LiAlC [P63/mmc] by PBE (remark: without LO-TO splitting) -> ω_max(Γ) 739 cm-1
InScO3 [R3c] by SevenNet-0 (machine-learned potential) (remark: without LO-TO splitting) -> ω_max(Γ) 599 cm-1
AgInPb2 [P-6m2] by MACE-MPA-0 (machine-learned potential) (remark: without LO-TO splitting) -> ω_max(Γ) 135 cm-1
NaK3H4 [Pmmm] by PBE (remark: without LO-TO splitting) -> ω_max(Γ) 801 cm-1
Sn3C2Ge [Imm2] by MACE-MPA-0 (machine-learned potential) (remark: without LO-TO splitting) -> ω_max(Γ) 468 cm-1
Pb2ZrNbO6 [P4/mmm] by SevenNet-0 (machine-learned potential) (remark: without LO-TO splitting) -> ω_max(Γ) 650 cm-1
δ-WN [P-6m2], -1% biaxial strain in the (11-20) plane by CHGNet 0.3.0 (machine-learned potential) (remark: without LO-TO splitting) -> ω_max(Γ) 318 cm-1
Sr3Si2Sb4 [C2/c] by PBEsol (remark: without LO-TO splitting) -> ω_max(Γ) 429 cm-1
GaAlNP [P3m1], +1.6% biaxial strain in the (0001) plane, other dimensions held by SevenNet-l3i5 (machine-learned potential) (remark: without LO-TO splitting) -> ω_max(Γ) 609 cm-1
HgMgSeTe [Pmm2] by PBEsol (remark: without LO-TO splitting) -> ω_max(Γ) 272 cm-1
rutile SnO2 [P42/mnm], +1.2% (001) biaxial strain by PBEsol (remark: without LO-TO splitting) -> ω_max(Γ) 713 cm-1 [experimental value: unstrained SnO2 (rutile, P42/mnm): highest zone-centre phonon = 779.2 cm⁻¹ (powder, Raman)]
InBPSb [Pmm2] by PET-OMAD-S (machine-learned potential) (remark: without LO-TO splitting) -> ω_max(Γ) 767 cm-1